Calculated properties

C30H18 [C2/c], at 4 GPa
functional: HSE06+D3
volume: 8.6 Å³/atom
experiment: C30H18 (C2/c) at ambient pressure: volume = 10.65 Å³/atom (296 K, diffraction)